Q: What does DFT-r2SCAN give for the (2 2 1) surface plane of NiSc (Pm-3m) (no spin)?
A: The work function is 3.37 eV.

Q: What does DFT-r2SCAN give for Ge31Si (R-3m)?
A: The density is 5.20 g/cm³, the energy above competing phases is 0 meV/atom and the cohesive energy is 3.90 eV/atom.

Task: estimate the G0W0@r2SCAN result for Au2HgZn2 (I4/mmm).
Answer: lifetime of electrons at 2 eV by G0W0 16.4 fs, inelastic mean free path of electrons at 2 eV by G0W0 19.2 nm, inelastic mean free path of electrons at 5 eV by G0W0 4.7 nm, lifetime of holes at 2 eV by G0W0 14.8 fs and inelastic mean free path of holes at 2 eV by G0W0 15.3 nm

Q: What does DFT-HSE06 give for CaAl2Si2-type Cd2BaAs2?
A: The calculated band gap is 0.98 eV.
Measurements on it find a band gap of 0.73 eV (powder, photoluminescence).

Q: What does DFT-r2SCAN give for Mg2AlO5B (P2/m)?
A: The calculated band gap is 4.03 eV.

Q: What does r2SCAN+rVV10 give for Ta5SiSb2 (I4/mcm)?
A: The volume is 17.6 Å³ per atom.

Q: What does r2SCAN, for the best-conducting or the mean polarisation give for MgGa5O8 (P4332)?
A: The energy of the lowest plasmon for the best-conducting or the mean polarisation is 1.69 eV.

Q: What does DFT-r2SCAN give for LaNa3N (P4/nmm)?
A: The volume is 29.7 Å³ per atom.

Q: What does r2SCAN+U, with HSE06's ε∞ give for SrMnC2O6 (R-3c)?
A: The highest vibration at Γ, with the longitudinal shift is 1562 cm⁻¹ and the polar coupling factor 1/ε∞ − 1/ε0 is 0.265.

Task: estimate the r2SCAN+rVV10 result for the (11-20) surface plane of MoAs2Te2 (P3m1).
Answer: surface energy 1.04 J/m²

Q: What does r2SCAN+U give for the (10-14) surface plane of NiSnB2O6 (R-3)?
A: The ionization energy is 7.04 eV.

Task: estimate the DFT-r2SCAN result for Na4TeBr2 (Cmmm).
Answer: formation energy -1.33 eV per atom

Task: estimate the r2SCAN+U result for Mo2In2O7 (I-4).
Answer: formation energy -1.91 eV per atom

Task: estimate the r2SCAN+U result for W6HfO14 (P3).
Answer: volume 11.1 Å³ per atom

Task: estimate the phonons at Γ and the response to a field (r2SCAN+rVV10) result for Bi4Pb7Te13 (P-1) (temperature: 600, bands: hse06, carriers: electrons, doping: 19).
Answer: static permittivity, as AMSET was given it 122.9 and polar phonon's effective energy 14 meV

Task: estimate the the Boltzmann equation for a metal (r2SCAN, scaled by Ziman's formula, with PBEsol's spin-orbit correction) result for Ta2ZrB6 (P6/mmm) (spin-orbit: if heavy).
Answer: phonon-limited resistivity at 77 K by Ziman's formula in r2SCAN, with any correction for spin-orbit coupling 0.86 μΩ cm

Task: estimate the DFT-r2SCAN result for IrRhMg2O6 (R3).
Answer: density 7.06 g/cm³, energy above competing phases 90 meV/atom, cohesive energy 4.99 eV/atom and states at Fermi level 0.29 per eV per atom

Task: estimate the PBE0 result for Sr8Zr3TiGe4O24 (Pm-3m).
Answer: calculated band gap with spin-orbit coupling 5.60 eV, density 5.81 g/cm³ and energy above competing phases 31 meV/atom

Task: estimate the an independent-particle absorption spectrum (r2SCAN, shifted to HSE06's gap) result for Ga4ZnSe5 (Cmcm).
Answer: calculated height of the onset of absorption above the band gap 0.20 eV, birefringence at 589 nm 0.021 and refractive index at 589 nm 2.87

Task: estimate the r2SCAN+rVV10 result for InO(NO3) (R-3).
Answer: bulk modulus 35 GPa

Task: estimate the DFT-HSE06 result for Na8LiC3N15 (P4/mmm).
Answer: calculated least direct gap 4.11 eV

Q: What does DFT-HSE06 give for CuRbS2 (Cmcm)?
A: The calculated least direct gap is 2.12 eV.

Task: estimate the DFT-r2SCAN result for Hf3NbB2BiS (P3m1).
Answer: magnetic moment 0.00 μB per atom

Task: estimate the DFT-r2SCAN result for ReTaY2B8 (Pmc21).
Answer: volume 10.7 Å³ per atom

Q: What does DFT-r2SCAN give for Si7C8P (F-43m)?
A: The formation energy is -0.18 eV per atom.

Q: What does DFT-HSE06 give for DySBr (Pmmn) (remark: 4f levels left out)?
A: The calculated least direct gap is 3.75 eV and the calculated band gap with spin-orbit coupling is 3.69 eV.

Task: estimate the Boltzmann equation in r2SCAN+rVV10 result for MgVS2 (R-3m) (temperature: 300).
Answer: mean width of the phonons, as a share of their frequency, at 300 K by the Boltzmann equation in r2SCAN 1.12 % and share of the lattice thermal conductivity that is tunnelling between modes at 300 K by the Boltzmann equation in r2SCAN 1.68 %

Task: estimate the DFT-r2SCAN result for the (2 1 0) surface plane of B2 ruthenium aluminide.
Answer: work function 4.33 eV

Task: estimate the DFT-r2SCAN result for TlGe2PTe4 (Cmmm).
Answer: density 6.66 g/cm³ and cohesive energy 2.76 eV/atom

Task: estimate the DFT-HSE06 result for KNbO3 (Amm2).
Answer: calculated band gap 3.33 eV

Q: What does DFT-HSE06 give for Zn3Tl2Te4 (C2/c)?
A: The calculated band gap is 1.93 eV.

Q: What does r2SCAN (on a learned potential's structures, which DFT didn't relax again where its forces were small, with any size correction from that potential's own relaxations) give for Au3Zn2CuSi2Te8 (P-4) (ion: Au, by: vacancy, directions: 1)?
A: The migration barrier for Au by vacancies along the easiest path is 0.70 eV.